DFT results

According to PET-OMAD-S+D3(BJ) (machine-learned potential), Sn<sub>2</sub>S<sub>3</sub>Se (R-3m, No. 166) has a cell volume per atom of 22.5 Å³ per atom. At the r2SCAN level, the (11-20) surface of GaAl4Sb5 (R3m) (4.3 Å film) shows a γ<sub>surf</sub> of 0.52 J m⁻². According to PBE, D1a Ni<sub>4</sub>Mo (110) (thickness t = 12.2 Å) has a mean nearest-neighbour distance of 2.496 Å, a separation of the film's two opposite outermost atomic planes of 11.12 Å and a shortest interatomic contact of 2.468 Å. At the PBEsol level, the (100) surface of K3AuGe4 (Pmmn) (13.1 Å film) shows a CBM depth below vacuum of 2.49 eV. At the PBEsol level, tetragonal strontium titanium oxide (I4/mcm, No. 140) shows a calculated width of the largest electronic gap close to E<sub>F</sub> of 1.977 eV and a calculated occupied-unoccupied gap of 1.977 eV. As measured, it has a band gap of 3.22 eV (perovskite, single crystal, 8 K, photoluminescence). According to PBE, a neutral N vacancy in rock-salt hafnium mononitride (Fm-3m, No. 225) (32-atom supercell, Hf-rich conditions) (remark: doubtful: it includes the strain energy of another functional's geometry) has a formation energy of -0.34 eV. At the HSE06 level, a two-dimensional crystal of Ga<sub>2</sub>In<sub>2</sub>Te<sub>2</sub>SeS shows a CBM depth below vacuum of 4.05 eV. At the modified Tersoff (force field) level, a neutral Si vacancy (site 1 of 2) in R8 silicon (32-atom supercell at -1% equibiaxial strain parallel to (0001), pure elements as reservoirs) shows a formation energy of -1.26 eV. According to PBE+D4, As substituting for S (site 4 of 4) in LiAgP2S6 (C2) (8.33% As) has a calculated width of the largest electronic gap close to E<sub>F</sub> of 0.588 eV and a calculated occupied-unoccupied gap of 0.000 eV. At the LDA level, the neutral H interstitial in Au<sub>2</sub>SrSe<sub>4</sub> (I4<sub>1</sub>/a, No. 88) (28 atoms per supercell) shows a maximum host-atom displacement of 0.181 Å. At the RPBE level, CdSrSbF (100) (P4/nmm, No. 129) (thickness t = 8.9 Å) shows an ionization potential of 2.73 eV. According to HSE06@PBE, Sn<sub>2</sub>Ge<sub>3</sub>SiN<sub>8</sub> (C2, No. 5) has a calculated width of the largest electronic gap close to E<sub>F</sub> of 2.383 eV and a calculated occupied-unoccupied gap of 2.383 eV. At the LDA level, Ni<sub>2</sub>CaSi<sub>2</sub> (100) (I4/mmm, No. 139) (thickness t = 8.0 Å) shows a calculated E<sub>gap</sub> of 0.00 eV. According to PET-MAD-S 1.6 (machine-learned potential), a neutral Sb vacancy (site 2 of 4) in Sb<sub>4</sub>SeTe<sub>5</sub> (P1, No. 1) (30-atom supercell, elemental reference states) has a formation energy of 1.23 eV. According to rVV10, a two-dimensional crystal of 1T-TiSSe (5 monolayers) has a DOS at the Fermi level of 0.232 states/eV per atom. According to PBE, ZnHgMgTe<sub>3</sub> (P3m1, No. 156) has a harmonic mean of the directional hole effective masses of 0.135 m_0, a Voigt–Reuss–Hill shear modulus of 13.86 GPa, a Young's modulus (Voigt–Reuss–Hill average) of 37.00 GPa, a stiffness matrix element C11 of 60.89 GPa and a stiffness matrix element C12 of 28.63 GPa. At the PBE level, InScYN<sub>3</sub> (100) (Imm2, No. 44) (thickness t = 8.4 Å) shows a work function φ of 3.80 eV. At the PBE+D3 level, a two-dimensional crystal of GaInSSe (R3m, No. 160) (4 monolayers) (remark: doubtful) shows an ionization potential of 4.44 eV. According to LDA, the neutral O interstitial in Mo<sub>2</sub>SBr<sub>2</sub> (Cmcm, No. 63) (30-atom supercell, elemental reference states) (remark: doubtful: it includes the strain energy of another functional's geometry) has a formation energy of -0.03 eV. According to PBE, 1T-nickel ditelluride (10-10) (thickness t = 6.6 Å) has a work function φ of 4.96 eV. In experiments on NiTe2 (P-3m1), the work function is 4.5 eV (single crystal, (0001) face, 300 K, low-energy cutoff in two-photon photoemission). According to GFN1-xTB (tight binding), Si<sub>7</sub>Ge (P-43m, No. 215) has a Voigt–Reuss–Hill shear modulus of 44.79 GPa, a Young's modulus (Voigt–Reuss–Hill average) of 113.7 GPa, a mixing enthalpy (reference states: Ge and Si, both in space group Fd-3m) of -53.68 meV per atom, a ν (Hill average) of 0.269, a hardness (Vickers, empirical estimate) of 6.763 GPa and a polycrystalline longitudinal sound velocity of 7.517 km/s. At the PBEsol+D3(BJ) level, AlIn<sub>2</sub>Sb<sub>3</sub> (100) (I-4m2, No. 119) (thickness t = 6.8 Å) shows an ionization potential of 4.61 eV. According to PBE+D3(BJ), BiSbSeTe2 (P21/m) has a cell volume per atom of 30.6 Å³ per atom. At the LDA level, aluminium tantalate (C2/m, No. 12) shows a cell volume per atom of 11.5 Å³ per atom. Measurements on AlTaO4 (C2/m) find a volume of 11.73 Å³/atom (diffraction). According to HSE06@PBE, Ga<sub>5</sub>PAs<sub>4</sub> (Cm, No. 8) has a calculated width of the largest electronic gap close to E<sub>F</sub> of 1.488 eV and a calculated occupied-unoccupied gap of 1.488 eV. In the lab, GaP0.2As0.8 (alloy, F-43m) shows a band gap of 1.65 eV (300 K, direct, electroreflectance). According to optB88-vdW, SnSiC2 (P-4m2) has a Voigt–Reuss–Hill shear modulus of 126.6 GPa, a Young's modulus (Voigt–Reuss–Hill average) of 300.2 GPa, a maximum phonon frequency at Γ (simulation cell) of 686.9 cm⁻¹, an enthalpy of mixing ΔH<sub>mix</sub> from the F-43m end members SiC and SnC of 123.2 meV per atom, a ν (Hill average) of 0.185 and a polycrystalline longitudinal sound velocity of 7.828 km/s. At the PBE level, Ca<sub>12</sub>N<sub>4</sub>AsP<sub>3</sub> (Pm, No. 6) shows an effective mass of electrons of 0.46 m_0. At the rVV10 level, a film, in (110) orientation, of PdCo<sub>2</sub> (~7 Å thick ({100} of the parent cubic lattice), outermost Pd replaced by Ir) shows an average DOS within approximately ±0.2 eV of the Fermi level of 1.275 states/eV per atom, a near-E<sub>F</sub> spin polarization of -54.62 % and a highest spin magnetic moment among all atomic sites of 1.815 μB. According to SevenNet-l3i5 (machine-learned potential), PtPdGe<sub>2</sub> (Pmn2<sub>1</sub>, No. 31) has a Voigt–Reuss–Hill shear modulus of 24.76 GPa, a Young's modulus (Voigt–Reuss–Hill average) of 69.53 GPa, a maximum phonon frequency at Γ (simulation cell) of 210.5 cm⁻¹, an enthalpy of mixing ΔH<sub>mix</sub> from the Pnma end members PtGe and PdGe of -12.24 meV per atom, a ν (Hill average) of 0.404 and a polycrystalline longitudinal sound velocity of 3.734 km/s. According to SevenNet-l3i5 (machine-learned potential), neutral antisite Sn on the Si sublattice in Sn<sub>3</sub>SiGe<sub>4</sub> (P3m1, No. 156) (32-atom supercell, elemental reference states) has a formation energy of -0.12 eV. According to PBE, MoSiC<sub>2</sub> (11-20) (P3m1, No. 156) (thickness t = 7.8 Å) has an average DOS within approximately ±0.2 eV of the Fermi level of 0.506 states/eV per atom. At the PBE+D3(BJ) level, Ta substituting for Nb in LuNbSe4 (P-6m2) (under -1% of biaxial strain in the (0001) plane, 1 in 4) shows a length of lattice vector a of 3.492 Å, a lattice constant c of 13.06 Å, a ⟨d<sub>NN</sub>⟩ (dopant site, 6-fold coordination) of 2.602 Å and a relative variation of the volume per atom of 0.122 %.